DFT results

GeZrO4 [No. 11]
functional: rigid-ion Morse (force field)
remark: doubtful: it relaxed to a cell whose proportions differ from the given one's by over 8%
volume: 12.0 Å³/atom
experiment: GeZrO4 (I41/a): volume = 10.41 Å³/atom (diffraction)

CuAgTi4 [No. 123]
functional: PBEsol
volume: 15.7 Å³/atom

ScAl3N4 [Cm]
functional: PBEsol
volume: 11.3 Å³/atom

spinel nickel cobalt sulphide
functional: r2SCAN
volume: 14.3 Å³/atom

potassium germanium triiodide [No. 160]
functional: WC
volume: 39.5 Å³/atom

LiZrPt6 [P4/mmm]
functional: PBE
volume: 15.6 Å³/atom

quartz-type germanium oxide
functional: rigid-ion Morse (force field)
volume: 16.6 Å³/atom
experiment: volume = 13.54 Å³/atom (298 K, diffraction)

sodium yttrium sulfide [No. 166]
functional: PBEsol
volume: 22.1 Å³/atom
experiment: volume = 22.49 Å³/atom (302 K, diffraction)

Ga2AlAs3 [Cc]
functional: PBEsol+D3
volume: 22.6 Å³/atom

aluminum orthophosphate [No. 82]
functional: MACE-MPA-0+D3(BJ) (machine-learned potential)
volume: 15.4 Å³/atom
experiment: AlPO4 (P3121): volume = 12.86 Å³/atom (diffraction)

CoNiAl2 [Pmma]
functional: PET-OMat-S (machine-learned potential)
volume: 11.8 Å³/atom

MoGeSi [No. 107]
functional: MACE-MPA-0 (machine-learned potential)
volume: 14.5 Å³/atom